First-principles data

DFT (PBEsol) gives Ti3SeS2 (Cm) a unit cell dimension a of 8.625 Å, a unit-cell parameter b of 3.270 Å, a c-axis length of 6.526 Å, a ρ_calc of 5.276 g/cm³, an average nearest-neighbor distance of 2.453 Å and a ∠(a, c) of the conventional cell of 101.3 °.

DFT (PBE) predicts that Mg replacing Ag (MgAg) in NaAgSc2Te2Se2 (P4/mmm) (1 in every 4 substituted) has a unit cell dimension a of 5.758 Å, a c-axis length of 5.873 Å, an avg. dopant–NN distance (6 neighbors) of 2.840 Å and a relative change in mean atomic volume of 0.150 %.

r2SCAN meta-GGA gives Se replacing N (SeN) in TaNbCN (P3m1) (doped with 11.1% selenium) a unit cell dimension a of 3.032 Å, a c-axis length of 5.814 Å, an avg. dopant–NN distance (6 neighbors) of 2.452 Å and a relative change in mean atomic volume of 3.637 %.

In the lab, TiO2 (Pbcn) shows a = 4.531, b = 5.501, c = 4.906 Å (powder, on the paper's own axes). r2SCAN meta-GGA predicts that TiO2-II has a unit cell dimension a of 4.546 Å, a unit-cell parameter b of 5.513 Å and a c-axis length of 4.894 Å.

DFT (PBEsol) predicts that RbTiPBr2 (P-6m2) has a unit cell dimension a of 4.177 Å, a c-axis length of 9.568 Å, a ρ_calc of 3.722 g/cm³, an average nearest-neighbor distance of 2.647 Å and a minimum distance between any two atoms of 2.412 Å.

DFT (PBEsol) predicts that Si substituting for Ga in monoclinic GaAlO3 (C2/m) (16.7% Si) has a unit cell dimension a of 12.09 Å, a unit-cell parameter b of 2.961 Å, a c-axis length of 5.733 Å, an avg. dopant–NN distance (4 neighbors) of 1.666 Å and a relative change in mean atomic volume of 0.629 %.

DFT (PBEsol) gives Al substituting for V in rutile VO2 (P42/mnm) (1 in 8) a unit cell dimension a of 4.514 Å, a c-axis length of 2.810 Å, an avg. dopant–NN distance (6 neighbors) of 1.902 Å and a relative change in mean atomic volume of -1.018 %.

DFT (PBE) gives In4Sn (C2/m) a unit cell dimension a of 5.611 Å, a unit-cell parameter b of 3.536 Å, a c-axis length of 13.66 Å, a ρ_calc of 7.083 g/cm³, an average nearest-neighbor distance of 3.299 Å and a ∠(a, c) of the conventional cell of 90.94 °.